Simulation summary

According to PBEsol, monoclinic ordered Sc0.5In0.5N (C2/m) (-1.6% biaxial strain in the (001) plane) has a cell volume per atom of 11.7 A^3/atom. According to r2SCAN, orthorhombic Co1 Ni1 Si2 (Pmn21) (+2% biaxial strain in the (001) plane, other dimensions held) has a calculated band gap E_g of 0.00 eV. At the PW91 level, Pd2Ni3 (C2/m) (spins ferromagnetic) (remark: doubtful: it includes the strain energy of another functional's geometry) shows a heat of formation of 0.04 eV/atom. At the SevenNet-0+D3(BJ) (machine-learned potential) level, Bi4Sb2Te5Se (P3m1) (+3% biaxial strain in the (0001) plane, other dimensions held) shows a strain energy per atom of 14.81 meV/atom and a half-trace of the in-plane stress tensor (compression negative) of 2.190 GPa. According to LDA, orthorhombic C5 Hf1 Nb2 Ta2 (Imm2) has a density of electronic states g(E) within roughly 0.2 eV on either side of the Fermi level of 0.299 states/eV per atom. According to SCAN, zinc-blende Si0.5Ge0.5 has a cell volume per atom of 21.3 A^3/atom. At the PBEsol level, cubic LuH2 shows a density of electronic states g(E) within roughly 0.2 eV on either side of the Fermi level of 0.192 states/eV per atom and an avg. Fermi velocity v_F of 7.205 10⁵ m/s. According to r2SCAN, wurtzite GaAs (P63mc) has a cell volume per atom of 22.7 A^3/atom. Measurements on GaAs (F-43m) find a volume of 22.59 Å³/atom (diffraction).